Calculated properties

Ti3Mo3Al2C4 (#156), under biaxial strain of +2% in the (10-10) plane | PBEsol | D(E) averaged from about 0.4 eV below to about 0.4 eV above EF 0.455 states/eV per atom
CdSeMoO6, free-standing 2D crystal, isotropic in-plane strain of +1% | LDA | IP 8.69 eV
NbMoN2 (#164) | LAK | D(E) averaged from about 0.2 eV below to about 0.2 eV above EF 0.378 states/eV per atom | average Fermi velocity 6.260 10⁵ m/s
ordered Ba0.5Sr0.5Hf0.5Ti0.5O3 (#25) | r2SCAN | calculated E_gap 3.07 eV
Ta2O5 (#65) | PBE | ΔE (vs. Pmm2 phase) -43.65 meV atom⁻¹
ordered Ba0.5Sr0.5Hf0.5Zr0.5O3 (#10), P = 4 GPa | MACE-MPA-0+D3(BJ) (machine-learned potential) | volume 14.1 Å³ per atom
CrFeHgZn (#99) | PBEsol (remark: not the ground state) | volume 14.7 Å³ per atom
orthorhombic tridymite (SiO2) (#20) | PET-OMat-S (machine-learned potential) | volume 15.6 Å³ per atom; vs experiment: volume 15.08 Å³/atom (diffraction)
LiFeS2 (#12) | rSCAN | largest single-site spin moment (m_max) 1.126 μB
MgCdSnO3 (#156) | PBEsol | density ρ 5.487 g cm⁻³ | average nearest-neighbor distance ⟨dNN⟩ 2.124 Å | a-axis lattice constant 3.409 Å | c lattice constant 18.25 Å | average Sn-site bond length (4 nearest neighbors) 2.311 Å
ordered Sn0.5Si0.5O2 (#12), under biaxial strain of +2% in the (100) plane | MACE-MPA-0 (machine-learned potential) | energy relative to the unstrained structure 2.880 meV atom⁻¹ | mean in-plane stress (negative in compression) 1.099 GPa
GeZn2O3 (P3m1) | MACE-MPA-0 (machine-learned potential) | lowest Γ-point phonon frequency excluding acoustic modes (imaginary reported as negative) -31.94 1/cm
rhombohedral graphite (C), under biaxial strain of +2% in the (0001) plane | GFN1-xTB (tight binding) (remark: without LO-TO splitting) | highest-frequency Γ mode without LO–TO splitting 1376 1/cm; vs experiment: unstrained C (diamond, Fd-3m): highest zone-centre phonon 1332.3 cm⁻¹ (Raman)
VMnFe4 (#186) | SevenNet-0 (machine-learned potential) | E_f -0.05 eV atom⁻¹
WSTe (R3m) | r2SCAN+rVV10 | calculated lowest direct bandgap 1.771 eV
Li2CdPb (#225) | PBEsol | D(E) averaged from about 0.2 eV below to about 0.2 eV above EF 0.325 states/eV per atom